With PET-OMat-S (machine-learned potential), we obtain for rhombohedral Si₃C [R3m] (under 10 GPa) a mean atomic volume of 13.5 Å3/atom.

Calculations on monoclinic MoSn₂Se₆ [C2/m] with rev-vdW-DF2 yield a ΔHf of -0.31 eV/atom.

Experiment gives GeBi2Te4 (R-3m) at ambient pressure a band gap of 0.2 eV. Calculations on rhombohedral GeBi₂Te₄ [R3̄m] (under 4 GPa) with rev-vdW-DF2 yield a calculated bandgap energy of 0.40 eV.

With PBEsol, we obtain for rhombohedral ZrMoMn₂Ru₄ [R3̄m] a density of states N(E) averaged over approximately EF ± 0.2 eV of 0.727 states/eV per atom, a spin polarization near the Fermi level of 58.31 % and a maximum atom-resolved spin moment of 3.257 μB.

With PET-OMat-S (machine-learned potential), we obtain for monoclinic CoCu₂Au₃In₆ [P2/m] a mean atomic volume of 21.1 Å3/atom.

Calculations on tetragonal MgLaLuS₄ [I4mm] with vdW-DF-C09 yield a harmonic mean of the directional hole effective masses of 0.738 mₑ.

When HfPtSi (Pnma) is measured, a = 6.55, b = 3.881, c = 7.505 Å (quoted from experiment, on the paper's own axes). With PBEsol, we obtain for orthorhombic HfPtSi [Pnma] (ε_biax = +3.6% in the (001) plane) a lattice parameter a of 6.760 angstrom, a cell parameter along the b axis of 4.004 angstrom, a c-axis lattice parameter of 7.315 angstrom, a crystallographic density Dx of 13.47 g/cm^3, a ⟨dNN⟩ of 2.546 angstrom and a shortest Hf–X distance (X in the first shell) of 2.734 angstrom.

In the lab, AlSb (F-43m) shows a Knoop hardness of 4 GPa, a longitudinal speed of sound of 4.85 km/s (298 K), a transverse speed of sound of 2.84 km/s and a Debye temperature of 294 K. With CHGNet 0.3.0+D3(BJ) (machine-learned potential), we obtain for AlSb a Vickers hardness predicted by an empirical model of 0.255 GPa, a speed of sound (longitudinal, polycrystalline) of 3.629 km s⁻¹, a shear sound speed (polycrystalline) of 0.627 km s⁻¹ and an elastic Debye temperature θD of 69.66 K.

Calculations on tetragonal IrMn [P4/mmm] ([110] axis strained uniaxially by -3%) with LAK (remark: doubtful) yield a maximum atom-resolved spin moment of 3.210 μB.

With r²SCAN, we obtain for half-Heusler ScNiSb [F-43m] an isotropic shear modulus μ (Hill approximation) of 74.33 GPa, an isotropic Young's modulus in the Voigt–Reuss–Hill (VRH) scheme of 182.9 GPa, a C11 of 218.5 GPa, a C12 of 60.38 GPa and a C44 of 71.32 GPa.

Calculations on rhombohedral Zr₂PtNiSn₂ [R3m] with PBE yield a mean atomic volume of 20.7 Å3/atom.

With PBE, we obtain for VCo3N [Pm-3m] (+0.5% biaxial strain in the (001) plane) a net spin moment of 0.96 Bohr magnetons per atom.

Calculations on trigonal Ga₂AsSb [P3m1] with PBE yield a lattice parameter a of 4.222 angstrom, a c-axis lattice parameter of 6.961 angstrom, a crystallographic density Dx of 5.193 g/cm^3 and a ⟨dNN⟩ of 2.547 angstrom.

Calculations on MgHg2ZnTe4 [Pmm2] with PBEsol (remark: without LO-TO splitting) yield a highest Γ-point phonon frequency of 270 cm-1.

Calculations on trigonal Mg₂ZnO₃ [P3̄m1] (-3.6% axial strain along [0001] at fixed cross-section) with r²SCAN yield a lowest Γ-point phonon frequency excluding acoustic modes (imaginary reported as negative) of 162.7 cm-1, an average electronic part of the relative permittivity of 3.420, a static refractive index n(0) averaged over directions of 1.849 and an optical birefringence (extraordinary minus ordinary) of -0.035.

Calculations on hexagonal Mg₂LaTe₃F [P6̄m2] (ε_biax = +1.6% in the (0001) plane) with PET-MAD-S 1.6 (machine-learned potential) yield a strain energy Es of 5.472 meV per atom and a ⟨σ∥⟩ (tension positive) of 2.089 GPa.